DFT results

r²SCAN predicts that Al2PSb in P3m1 (+3% uniaxial strain along [11-20], other dimensions held) has a theoretical electronic band gap of 0.48 eV.

r²SCAN predicts that TaTi2Mo3Al2 in C2 has a theoretical electronic band gap of 0.00 eV.

optPBE-vdW predicts that tetragonal CuSrO2 (+1.6% biaxial strain in the (001) plane, other dimensions held) has a theoretical electronic band gap of 0.00 eV. When unstrained CuSrO2 (Cmcm) is measured, the band gap is 1.42 eV (single crystal, 300 K, polarized absorption).

MS-PBEl gives Ta2NbGe2 in P4/mbm a theoretical electronic band gap of 0.00 eV.

PBEsol predicts that triclinic SnZrNbWS8 in P-1 has a theoretical electronic band gap of 0.00 eV.

TPSS predicts that monoclinic TiHfZnMgN4 in P2/m (+1.2% biaxial strain in the (001) plane) has a theoretical electronic band gap of 0.84 eV.

HISS+SOC gives Hf2ZnGa5 in Cmmm a theoretical electronic band gap of 0.00 eV.

MS-PBEl predicts that Pb3Si5 in R3m has a theoretical electronic band gap of 0.00 eV.